First-principles data

- tetragonal Pb$_{3}$Sn$_{2}$SeTe$_{4}$ [#139]: HSE06 calculated bandgap energy 0.33 eV
- rhombohedral potassium metathioborate (KBS$_{2}$) [#167]: HSE06 calculated bandgap energy 3.84 eV
- monoclinic Sr$_{2}$Pt$_{2}$In [#15]: r2SCAN+D3(BJ)-ATM calculated bandgap energy 0.00 eV
- tetragonal rubidium hexabromotellurate (Rb$_{2}$TeBr$_{6}$) [#87], (101) slab, 6.2 Å film: HSEsol calculated bandgap energy 3.09 eV; vs measured: bulk Rb2TeBr6 (Fm-3m): optical gap = 2.07 eV (powder, UV-visible absorption edge)
- BaVSn2F8 [P-1], (010) surface, 11.0 Å film: HISS calculated bandgap energy 3.06 eV
- triclinic Si$_{5}$Ge$_{3}$N$_{16}$ [#2]: HSE06 calculated bandgap energy 4.90 eV
- BaNiSiGe [Pm]: r²SCAN calculated bandgap energy 0.00 eV
- monoclinic Sc$_{4}$GeTe$_{4}$ [#12], (110) slab, 11.3 Å film: HSE06 calculated bandgap energy 0.76 eV
- tetragonal Zr$_{4}$Si$_{4}$Te$_{2}$SeS [#107]: HSE06 calculated bandgap energy 0.00 eV
- Cu$_{2}$Sn$_{3}$, thin (0001)-oriented layer, about 13 Å thick, with In for the outermost Sn: HSE06 calculated bandgap energy 0.00 eV
- CaHg2 [P6/mmm], (11-20) surface, 12.2 Å film: HSE06 calculated bandgap energy 0.00 eV
- orthorhombic InGaAlP$_{3}$ [#36]: HSE06 calculated bandgap energy 2.22 eV
- cubic AuCu [#221], (110) slab, 10.8 Å film: HSE06 calculated bandgap energy 0.00 eV
- monoclinic CuNiV$_{2}$O$_{7}$ [#9]: HSEsol calculated bandgap energy 2.89 eV
- Y6Rh5Ga [Immm], (001) surface, 14.5 Å film: HISS calculated bandgap energy 0.00 eV
- tetragonal Ti$_{2}$Pt [#139]: vdW-DF-cx calculated bandgap energy 0.00 eV
- Sc$_{2}$Al$_{3}$Ge$_{2}$, thin (100)-oriented layer, about 10 Å thick (on the ordered crystal's own axes): r²SCAN calculated bandgap energy 0.00 eV
- orthorhombic Zr$_{3}$GaN [#63], (110) slab, 9.7 Å film: HSE06 calculated bandgap energy 0.00 eV
- PbGe3 [I-42d]: PBEsol calculated bandgap energy 0.00 eV
- orthorhombic RbNa$_{2}$AuO$_{2}$ [#58], (010) slab, 10.1 Å film: HSE06 calculated bandgap energy 2.37 eV
- orthorhombic Ca$_{6}$Pt$_{5}$Au [#71], (001) slab, 22.0 Å film: optPBE-vdW calculated bandgap energy 0.00 eV
- rhombohedral TiW$_{3}$ [#166], (0001) slab, 3.7 Å film: HSE06 calculated bandgap energy 0.00 eV
- tetragonal Mg$_{4}$Au$_{3}$Ga [#123], (110) slab, 11.6 Å film: LDA calculated bandgap energy 0.00 eV
- orthorhombic K$_{2}$Ni$_{3}$S$_{4}$ [#70]: HSE06 calculated bandgap energy 2.21 eV